Computed values

Q: What does PET-OMat-S+D3(BJ) (machine-learned potential) give for ordered HfS1.6Se0.4 (P-3m1)?
A: The compression modulus is 41 GPa.

Q: What does EAM (force field) give for Co3Ag (P-6m2)?
A: The compression modulus is 155 GPa.

Task: estimate the PBEsol result for rock-salt sodium hydride.
Answer: compression modulus 24 GPa
Experiment gives it a bulk modulus of 19.4 GPa (powder, high-pressure X-ray diffraction).

Task: estimate the r2SCAN result for NbP (niobium monophosphide) (I41md).
Answer: compression modulus 192 GPa
As measured, it has a bulk modulus of 207 GPa (synchrotron XRD in a diamond anvil cell).